With MACE-MPA-0 (machine-learned potential), we obtain for CoNi3SiGe3 in Pm (remark: without LO-TO splitting) a highest zone-center phonon frequency of 338 cm⁻¹.

With DFT (PBE), we obtain for In4PAs2Sb in Cm (remark: without LO-TO splitting) a highest zone-center phonon frequency of 287 cm⁻¹.

Calculations on LaIn2Sn in P4/mmm with DFT (PBE) (remark: without LO-TO splitting) yield a highest zone-center phonon frequency of 141 cm⁻¹.

Calculations on InGa2As2Sb in P3m1 with PBE+D3(BJ) (remark: without LO-TO splitting) yield a highest zone-center phonon frequency of 247 cm⁻¹.

As measured, BP (F-43m) has a highest zone-centre phonon of 794 cm⁻¹ (zinc blende, 300 K, Raman scattering). With DFT (PBE), we obtain for zinc-blende BP in F-43m (remark: without LO-TO splitting) a highest zone-center phonon frequency of 799 cm⁻¹.

With PET-OMat-S (machine-learned potential), we obtain for Ga2AlAs2Sb in P3m1 (remark: without LO-TO splitting) a highest zone-center phonon frequency of 320 cm⁻¹.

Calculations on B2NP in R3m (biaxially strained by -1% in the (0001) plane) with DFT (PBE) (remark: without LO-TO splitting) yield a highest zone-center phonon frequency of 978 cm⁻¹.

Experiment gives AlN (F-43m) a highest zone-centre phonon of 646 cm⁻¹ (film, infrared spectroscopic ellipsometry). With DFT (PBEsol), we obtain for AlN in Fm-3m (remark: without LO-TO splitting) a highest zone-center phonon frequency of 461 cm⁻¹.

With PBE+D3(BJ), we obtain for WMo3S5Se3 in Pm (remark: without LO-TO splitting) a highest zone-center phonon frequency of 439 cm⁻¹.

With DFT (PBEsol), we obtain for PbCaF4 in R-3m (remark: without LO-TO splitting) a highest zone-center phonon frequency of 320 cm⁻¹.

Calculations on Zr3TiS8 in P-43m with DFT (PBEsol) (remark: without LO-TO splitting) yield a highest zone-center phonon frequency of 375 cm⁻¹.

With SevenNet-0 (machine-learned potential), we obtain for Sn3Se2Te in P-3m1 (remark: without LO-TO splitting) a highest zone-center phonon frequency of 161 cm⁻¹.

Calculations on InGaPSb in Pmm2 (biaxially strained by -1.6% in the (001) plane) with CHGNet 0.3.0 (machine-learned potential) (remark: doubtful: it relaxed to a cell whose proportions differ from the given one's by over 8%; without LO-TO splitting) yield a highest zone-center phonon frequency of 216 cm⁻¹.

Calculations on CuZnNI in R3m with PET-OMat-S (machine-learned potential) (remark: without LO-TO splitting) yield a highest zone-center phonon frequency of 320 cm⁻¹.

Calculations on GeSSe in P3m1 with DFT (LDA) (remark: without LO-TO splitting) yield a highest zone-center phonon frequency of 352 cm⁻¹.

Calculations on Ga2AlNP2 in Imm2 (at 10 GPa) with SevenNet-0 (machine-learned potential) (remark: without LO-TO splitting) yield a highest zone-center phonon frequency of 543 cm⁻¹.